Task: estimate the DFT (PBEsol) result for YCu (Pm-3m).
Answer: Debye temperature from elastic constants 300.6 K
Measurements on YCu (Pnma) find a Debye temperature of 260 K (calorimetric, calorimetry 2-80 K).

Task: estimate the DFT-LDA result for rutile GeO2 (P42/mnm) (started as Pnnm).
Answer: ΔE relative to the rutile structure 0.000 meV per atom

Q: What does DFT (PBEsol) give for Cd2ZnTe3 (I-4m2)?
A: The shear modulus (VRH average) is 16.65 GPa, the E<sub>Hill</sub> is 44.39 GPa, the second-order elastic constant C<sub>11</sub> is 70.40 GPa, the second-order elastic constant C<sub>12</sub> is 24.33 GPa and the second-order elastic constant C<sub>13</sub> is 37.50 GPa.

Q: What does DFT (PBEsol) give for zircon-type VYO<sub>4</sub>?
A: The formation energy is -3.13 eV per atom.